SrCaO2 in P4/mmm, at 4 GPa | HSE06+BSE | refractive index at 589 nm with excitons: 2.041
Hg2GeSiAs4 in #82, -2% uniaxial strain along [001] | r²SCAN | theoretical band gap: 0.00 eV
Mg5TeSe4 in #71 | HSE06 | theoretical smallest direct gap: 1.673 eV
InGa3P3Sb in #160, +1% biaxial strain in the (0001) plane | SevenNet-0 (machine-learned potential) | energy relative to the unstrained cell: 1.450 meV/atom | mean in-plane stress, positive in tension: 0.942 GPa
YPdZnSi2 in #119 | r²SCAN | formation energy: -0.79 eV/atom
In3Ga3SeS2Te3 in #1 | HSE06+D3(BJ) | formation energy: -0.49 eV/atom
Co2AlSi in #225, -0.8% biaxial strain in the (110) plane | r²SCAN+SOC | density of states within about 0.2 eV of the Fermi level: 0.250 states/eV per atom | largest spin moment on one atom: 0.712 μB | largest orbital moment on one atom, in size: 0.015 μB
GaAl2As3 in Imm2, at 3 GPa | GFN1-xTB (tight binding) | volume: 21.5 Å³/atom
Ga2GeTe in #122, +1% biaxial strain in the (001) plane | PBEsol | lowest optical phonon at the zone centre (negative if imaginary): 54.51 cm⁻¹
FrInTe2 in #194 | PBEsol (remark: doubtful) | static dielectric constant: 18.9
magnesium nitride in #194 | r²SCAN | lowest optical phonon at the zone centre (negative if imaginary): 144.2 cm⁻¹ | mean lattice thermal conductivity at 300 K: 11.86 W/(m K) | lattice thermal conductivity across the c axis at 300 K: 10.30 W/(m K) | lattice thermal conductivity along the c axis at 300 K: 14.97 W/(m K) | mean lattice thermal conductivity at 300 K with a single isotope of each element: 12.10 W/(m K)
CoPt3 in #221, -3% biaxial strain in the (001) plane | PBEsol | density of states within about 0.2 eV of the Fermi level: 1.332 states/eV per atom | mean Fermi velocity: 3.278 10⁵ m/s | spin polarisation near the Fermi level: -39.61 % | largest spin moment on one atom: 1.882 μB | energy relative to the unstrained cell: 30.58 meV/atom | mean in-plane stress, positive in tension: -12.44 GPa [measured: unstrained CoPt3 (Pm-3m): ordered moment 1.64 μB (for Co, polarized neutron diffraction)]
Ti5Ru in Cmmm, +2% uniaxial strain along [100] | r²SCAN | lattice constant a: 4.614 Å | lattice constant b: 13.87 Å | lattice constant c: 3.076 Å | density: 5.741 g/cm³ | mean distance to the nearest neighbour: 2.667 Å | shortest distance from Ru to its first shell of neighbours: 2.535 Å
w-aluminum nitride, -3.6% biaxial strain in the (10-10) plane, other dimensions held | PET-OMat-S+D3(BJ) (machine-learned potential) | energy relative to the unstrained cell: 42.34 meV/atom | mean in-plane stress, positive in tension: -19.28 GPa
SrPbWMoO8 in #82 | BEEF-vdW (remark: without LO-TO splitting) | highest zone-center phonon: 889 cm-1
TaNbO2Br4I2 in #8 | r²SCAN+D3(BJ) (remark: doubtful: the cell and its end members may not have kept one structure) | energy of mixing from NbOBr2I and TaOBr2I in the C2/m structure: -0.109 meV/atom